Crystal; Space group; System; experiment; Method; Result
triclinic BaP₁₀Si₇; P1, triclinic; (001)-plane biaxial strain: -1.6%; -; PBEsol; computed E_gap 0.45 eV
KAgO2; C2/c; -; -; HSE06; "computed E_g (direct) 3.277 eV; energy relative to the Pmmm phase -11.48 meV atom⁻¹"
cubic GaPd; Pm-3m, cubic; -; GaPd (P213): volume 14.68 Å³/atom (295 K, diffraction); PBEsol+SOC; volume per atom 14.4 A^3/atom
tetragonal Ge₂STe₃Zn₂; P4/mmm, tetragonal; -; -; vdW-DF2; ΔH_f -0.20 eV/atom